Computed values

Compound & Space group & Case & Theory & Remark & Result & experiment \\
\hline
Cd2 Mg1 S3 & I-4m2 & - & r²SCAN & - & computed E$_g$ (direct) 2.200 eV & - \\
BaPb3S4 & Cmmm & -0.8% uniaxial strain along [010] & DSH & - & computed E$_g$ (direct) 1.405 eV & - \\
Hf1 La1 Nb1 O6 & P-31c & - & HSE06 & - & computed E$_g$ (direct) 5.391 eV & - \\
Pb2 S1 Se3 Sn2 & Pmm2 & -1.5% [010] uniaxial strain & r²SCAN & doubtful: the gap is so narrow that the bands may be crossed or inverted & computed E$_g$ (direct) 0.057 eV & - \\
BaZrRhAl & F-43m & - & r²SCAN & doubtful: the gap is so narrow that the bands may be crossed or inverted & computed E$_g$ (direct) 0.431 eV & - \\
Au2 Ba1 O2 & I4$_1$/amd & - & HSE06 & - & computed E$_g$ (direct) 2.624 eV & - \\
Sb2 Se5 & Fdd2 & - & PBEsol & - & computed E$_g$ (direct) 1.451 eV & - \\
As4 Li6 Lu1 Y1 & C2/m & +3% (100) biaxial strain & DD-RSH-CAM+SOC & - & computed E$_g$ (direct) 0.606 eV & - \\
As2 Be2 Ca1 & P-3m1 & - & GW (G0W0 from r2SCAN) & - & computed E$_g$ (direct) 2.554 eV & - \\
Al1 As1 In1 Sb1 & Pmm2 & - & GW (G0W0 from HSE06) & - & computed E$_g$ (direct) 1.057 eV & - \\
Se2 Si1 & P6$_3$mc & - & SCAN+rVV10 & - & computed E$_g$ (direct) 1.199 eV & - \\
Ge1 O4 Sr2 & Fddd & - & HSE06 & - & computed E$_g$ (direct) 5.350 eV & - \\
ordered Sn$_{0.25}$Si$_{0.75}$ & R3m & biaxially strained by +1.6% in the (0001) plane, cell otherwise fixed & HSE06 & - & computed E$_g$ (direct) 0.799 eV & - \\
As4 Ca4 Hg1 Zn3 & P1 & - & HSE06 & - & computed E$_g$ (direct) 1.327 eV & - \\
Ge1 S2 & I-42d & +2.4% strain along [110], no Poisson relaxation & HSE06 & - & computed E$_g$ (direct) 3.954 eV; E(ε) − E(0) 1.408 meV atom⁻¹; tension-positive uniaxial stress 0.749 GPa & - \\
Al2 Se5 & C2/m & -2% [010] uniaxial strain & r2SCAN+rVV10 & - & computed E$_g$ (direct) 1.879 eV & - \\
Bi1 Cd1 Li2 Mg1 Sb1 & Pmm2 & - & r2SCANh & - & computed E$_g$ (direct) 1.229 eV & - \\
Al1 Ga3 In1 P5 & R3m & lattice parameters set to InGa$_3$AlAs$_5$ values & HSE06 & - & computed E$_g$ (direct) 1.353 eV & - \\
In3GaSe4 & Cmcm & on the lattice of In3GaTe4 & HISS & - & computed E$_g$ (direct) 1.661 eV & - \\
Al1 Nb1 O6 Pb2 & Fm-3m & sheared by +2.4% between the [001] and [110] axes & r²SCAN & - & computed E$_g$ (direct) 3.046 eV & - \\
Fr4 Na4 Se1 Te3 & I4mm & +3% strain along [110], no Poisson relaxation & r²SCAN & - & computed E$_g$ (direct) 2.151 eV & - \\
Ba2ZrSnO6 & Fm-3m & at 1.5 GPa & HISS & - & computed E$_g$ (direct) 7.047 eV & BaZr0.5Sn0.5O3 (alloy, Pm-3m) at ambient pressure: band gap = 4.2 eV (UV-vis diffuse reflectance at room temperature) \\
Be2ZnCdTe4 & Pc & - & HSE06 & - & computed E$_g$ (direct) 2.746 eV & - \\
In1 Li1 S1 Se1 & I2$_1$2$_1$2$_1$ & - & HSE06 & - & computed E$_g$ (direct) 2.910 eV & - \\
Cd1 Mg3 O2 S2 & C2 & lattice parameters set to Mg$_3$ZnO$_2$S$_2$ values & r2SCAN+rVV10 & - & computed E$_g$ (direct) 2.588 eV & - \\
ordered SnS$_{1.75}$Se$_{0.25}$ & R3m & - & HSE06 & - & computed E$_g$ (direct) 1.815 eV & - \\
Ba1 H1 In1 Si1 & P3m1 & lattice parameters set to BaInGeH values & DD-RSH-CAM & - & computed E$_g$ (direct) 1.069 eV & - \\
Ag1 Li1 O4 Sr2 & P4/mmm & +3% strain along [001], no Poisson relaxation & r2SCAN+rVV10 & - & computed E$_g$ (direct) 1.101 eV & - \\
Cs1 Na2 P1 & R-3m & lattice parameters set to CsNa$_2$As values & SCAN0 & - & computed E$_g$ (direct) 1.577 eV & - \\
Br2 H4 Mg1 O2 & C2/m & - & GW (G0W0 from r2SCAN) & - & computed E$_g$ (direct) 7.659 eV & - \\
Hf1 I6 Li2 & R-3 & - & evGW0@r2SCAN & - & computed E$_g$ (direct) 4.187 eV & - \\
Ga1 In1 S2 Se1 & Cmc2$_1$ & -2.25% [010] uniaxial strain & evGW@r2SCAN & - & computed E$_g$ (direct) 2.836 eV & - \\